Within r2SCAN, W₇Cr [R3̄m] is found to have a volume-normalized absorption cross section of a small nanosphere in water (400–700 nm) of 10 μm²/μm³ and a volume-normalized absorption cross section of a small nanosphere in water (700–1350 nm) of 4.9 μm²/μm³. Y₂Rh₂Ga [C2/c] was studied in r2SCAN, where its first-neighbor distance r(Rh–Ga) equals 2.53 Å and its first-neighbor distance r(Y–Rh) equals 2.84 Å. Within r2SCAN, TiCoCu [I4mm] is found to have a first-neighbor distance r(Ti–Co) of 2.51 Å and a first-neighbor distance r(Co–Cu) of 2.55 Å. Within r2SCAN+rVV10, La₂NiSb₄ [P4̄m2] is found to have a first-neighbor distance r(Ni–Sb) of 2.49 Å, a nearest-neighbour Sb–Sb distance of 3.10 Å and a first-neighbor distance r(La–Ni) of 3.21 Å. Within r2SCAN, ScPd [Cmcm] is found to have a magnitude of C_Q(Pd) of 122 MHz and a highest-frequency Pd NQR line of 34.6 MHz. CaRu4Sb12 [Im-3] was studied in r2SCAN, where its stiffness matrix element C11 equals 188 GPa, its stiffness matrix element C12 equals 57.4 GPa and its stiffness matrix element C44 equals 37.2 GPa. Sr₃Fe₂CmO₈ [Amm2] was studied in r2SCAN+U, where its calculated band gap equals 0.24 eV. Within r2SCAN, NiPdPtCu [I-4m2] is found to have a first-neighbor distance r(Ni–Pd) of 2.61 Å, a first-neighbor distance r(Ni–Pt) of 2.61 Å and a first-neighbor distance r(Pd–Cu) of 2.61 Å. Within r2SCAN, ZrCoRuSn [F4̄3m] is found to have an ε″ (interband, 0.5 eV) of 31, an ε″ (interband, 0.75 eV) of 20, an ε″ (interband, 1 eV) of 12, an ε″ (interband, 1.25 eV) of 14, an ε″ (interband, 1.5 eV) of 14 and an ε″ (interband, 2 eV) of 11. Within r2SCAN, Mg₂NiIr₃Si₄ [P4̄m2] is found to have an ε″ (interband, 3 eV) of 9.3 and an ε″ (interband, 5 eV) of 6.9. Within r2SCAN+rVV10, C₇H₅KOS [C2/c] is found to have a ΔE_hull of 159 meV per atom, a cohesive energy (E_coh) of 5.11 eV atom⁻¹ and a crystallographic density D_x of 1.64 g/cm3. BaSnS2 [Pmc21] was studied in r2SCAN+rVV10, where its electron effective mass along [010] equals 0.26 m₀, its electron effective mass along a equals 0.33 m₀ and its effective electron mass in the c direction equals 0.53 m₀. Within r2SCAN+rVV10, C₄H₅N₃O₄S [P2₁/c] is found to have a V/N of 9.8 Å³/atom. Measurements on it find a volume of 10.30 Å³/atom (150 K, diffraction). Within r2SCAN shifted to the HSE06 gap, CaC₂-III is found to have a real part of the refractive index for E ∥ b at 589 nm of 1.85, a n(589 nm, E ⊥ ab) of 2.03 and an a-axis refractive index at 589 nm of 2.06. In experiments on CaC2 (I4/mmm), the refractive index is 1.75. Within r2SCAN, TaPt₂Cu [Pmmn] is found to have a DOS at the Fermi level of 0.36 per eV per atom. Ag3BS4 [Pmn21] was studied in r2SCAN, where its ε″ (interband, 0.5 eV) equals 34, its ε″ (interband, 0.75 eV) equals 16, its ε″ (interband, 1 eV) equals 9.2, its ε″ (interband, 1.25 eV) equals 5.5, its ε″ (interband, 1.5 eV) equals 5.5 and its ε″ (interband, 2 eV) equals 2.0.